Calculated properties

| Formula | Space group | Case | Method | Calculated E_gap [eV] | experiment |
|---|---|---|---|---|---|
| TiW2CN2 | No. 38 | - | HSE06 | 0.00 | - |
| Mg4ZnS3Se2 | No. 160 | +1% biaxial strain in the (0001) plane, other dimensions held | SCAN0 | 4.20 | - |
| lutetium niobate (LuNbO4) | No. 63 | - | HISS | 6.64 | - |
| Ga2Al3N5 | R3m | - | r²SCAN0 | 5.09 | Ga2Al3N5 (alloy, P63mc): band gap = 5.0 eV (film, 10 K, band-edge photoluminescence peak) |
| MgCdSTe | P3m1 | +0.5% uniaxial strain along [0001] | HSEsol | 1.45 | - |
| SrMg2TeO6 | No. 148 | at 7.5 GPa | mTASK | 5.57 | - |
| W5S6Se4 | Cm | - | HSE06+D3(BJ) | 1.54 | - |
| TiMo3S4Te4 | No. 156 | +0.5% uniaxial strain along [11-20] | r2SCAN | 0.00 | - |